DFT results

SevenNet-0 (machine-learned potential) run on BaLiZnAl in R3m finished: elastic constant C44 = 11.31 GPa, Poisson's ratio (Hill average) = 0.305, longitudinal speed of sound in a polycrystal = 3.783 km/s, transverse speed of sound in a polycrystal = 2.002 km/s, elastic Debye temperature = 224.8 K
PET-OMAD-S (machine-learned potential) run on Pt₇Al in Fm3̄m, at 4 GPa finished: volume = 15 Å³ per atom
r2SCAN run on TaIr₃ in Pmmn finished: bulk modulus = 345 GPa
PBEsol+SOC run on RbIn₂TiCl₆ in R3 finished: theoretical band gap = 0.0 eV
PET-OMat-S (machine-learned potential) run on Ba₂Pd₄Sn₃Bi in P4̄m2 finished: formation energy = -0.7 eV per atom
PBEsol run on Cu3Au-type VPt₃, at 6 GPa finished: magnetic moment = 0.3 μB per atom; vs lab value: VPt3 (Pm-3m) at ambient pressure: saturation moment per atom = 0.025 μB (4.2 K, high-field magnetization to 150 kOe)
WC run on SrHOF in P6₃mc, +3% shear strain between [1-100] and [11-20] finished: theoretical band gap = 4.6 eV
r2SCAN run on V₂CrMn₃ in R3̄m finished: density of states within about 0.2 eV of the Fermi level = 1.583 states/eV per atom, shear modulus (Hill average) = 72.85 GPa, Young's modulus (Hill average) = 200.0 GPa, elastic constant C11 = 386.9 GPa, elastic constant C12 = 204.2 GPa, elastic constant C13 = 192.3 GPa
r2SCAN run on CaLaGaSi in Amm2 finished: volume = 26 Å³ per atom
HSE06 run on FrCs₃H₄O₄ in P1, P1 order with 45% unlike pairs finished: density = 4.825 g/cm³, mean distance to the nearest neighbour = 1.657 Å, lattice constant a = 7.758 Å, lattice constant b = 7.761 Å, lattice constant c = 8.863 Å
PBEsol run on KNaTl₂Cl₈ in I4̄, -3% uniaxial strain along [100] (remark: doubtful) finished: hole mass (harmonic mean over directions) = 1.821 m_e
PBEsol run on AgGa₃AsPSe₂ in P1 finished: theoretical band gap = 0.2 eV